{"formula": "In3GaScN5", "sg": "R3m", "case": "on the lattice of In3GaAlN5", "xc": "BLYP", "computed band gap Eg [eV]": 0.61}
{"formula": "Ti2PdNiSi4", "sg": "Pm", "case": "+2.25% shear strain between [010] and [001]", "xc": "rSCAN", "computed band gap Eg [eV]": 0.00}
{"formula": "trigonal ordered In0.5Ga0.5Sb", "sg": "P3m1, trigonal", "case": "-3.6% biaxial strain in the (10-10) plane", "xc": "HSE06 hybrid DFT", "remark": "doubtful: the step to a band edge, which was taken from another method's bands, may not hold here", "computed band gap Eg [eV]": 0.00, "expt.": "unstrained In0.5Ga0.5Sb (alloy, F-43m): band gap = 0.34 eV"}
{"formula": "MgPbSe2", "sg": "P4mm", "case": "at 2 GPa", "xc": "rVV10", "computed band gap Eg [eV]": 0.00}
{"formula": "tetragonal sodium orthothiostannate (Na4SnS4)", "sg": "P-421c, tetragonal", "case": "+2% uniaxial strain along [110]", "xc": "HSE06@PBE", "computed band gap Eg [eV]": 3.04, "expt.": "unstrained Na4SnS4 (tetragonal, second modification): band gap = 3.25 eV"}
{"formula": "orthorhombic SnTiS4", "sg": "Imma, orthorhombic", "xc": "r2SCAN meta-GGA", "remark": "doubtful: the gap is so narrow that the bands may be crossed or inverted", "computed band gap Eg [eV]": 0.14}
{"formula": "tetragonal tungsten(IV) oxide (WO2)", "sg": "P42/mnm, tetragonal", "case": "on the lattice of SnO2", "xc": "HSE06 hybrid DFT", "computed band gap Eg [eV]": 0.00}
{"formula": "tetragonal ordered CsPbCl1.5Br1.5", "sg": "P-4m2, tetragonal", "case": "+2% biaxial strain in the (001) plane, other dimensions held", "xc": "HSE06@PBE", "computed band gap Eg [eV]": 2.34, "expt.": "unstrained CsPbCl1.5Br1.5 (alloy, Pnma): band gap = 2.6 eV (diffuse reflectance)"}
{"formula": "moschelite (mercury(I) iodide)", "xc": "HSE06@PBE", "computed band gap Eg [eV]": 2.19, "expt.": "band gap = 2.37 eV (at 300 K, by optical absorption, on a single crystal)"}
{"formula": "rhombohedral ordered AlP0.5Sb0.5", "sg": "R3m, rhombohedral", "case": "+3.6% shear strain between [1-100] and [11-20]", "xc": "GW (G0W0@PBE)", "computed band gap Eg [eV]": 0.92}
{"formula": "SiGe", "sg": "Pm", "case": "-1% biaxial strain in the (001) plane", "xc": "rev-vdW-DF2", "computed band gap Eg [eV]": 0.32, "expt.": "Si0.5Ge0.5 (alloy, amorphous): optical gap = 1.45 eV (film, hydrogenated a-Si,Ge:H, about 50 at.% Ge, glow discharge, Tauc plot)"}
{"formula": "tetragonal Ti2HfN3", "sg": "I4/mmm, tetragonal", "case": "-1.2% biaxial strain in the (100) plane", "xc": "DFT (PBE)", "computed band gap Eg [eV]": 0.00}